CdTe (cadmium(II) telluride) (No. 119), lattice fixed to that of MnTe
functional: DFT-PBEsol
bulk modulus: 86 GPa
experiment: unstrained CdTe (F-43m): bulk modulus 42.1 GPa

As2Be2Mg (No. 164), lattice fixed to that of MgBe2P2
functional: CHGNet 0.3.0 (machine-learned potential)
bulk modulus: 95 GPa

CdZnSe2 (P3m1)
functional: Stillinger-Weber (force field)
bulk modulus: 60 GPa

AlMo3Nb3Pt (No. 25)
functional: PET-MAD-S 1.6 (machine-learned potential)
bulk modulus: 188 GPa

AlPd (No. 166), lattice fixed to that of AuAl
functional: DFT-r2SCAN
bulk modulus: 73 GPa

LiS2Sb (No. 166)
functional: DFT-PBE
bulk modulus: 44 GPa

N6Ta2Ti3V (No. 38)
functional: PET-OMat-S (machine-learned potential)
bulk modulus: 290 GPa

wurtzite gallium(III) arsenide
functional: SevenNet-0 (machine-learned potential)
bulk modulus: 58 GPa
experiment: GaAs (F-43m): bulk modulus 74.8 GPa

Hg2SeS (P-4m2)
functional: Stillinger-Weber (force field)
bulk modulus: 59 GPa

Al6P4SbAs (Cm)
functional: PET-OMAD-S+D3(BJ) (machine-learned potential)
bulk modulus: 79 GPa

Li3Sb (trilithium antimonide) (No. 123)
functional: DFT (LDA)
bulk modulus: 35 GPa

ordered GaTe0.25Se0.25S0.5 (No. 156)
functional: DFT (LDA)
bulk modulus: 33 GPa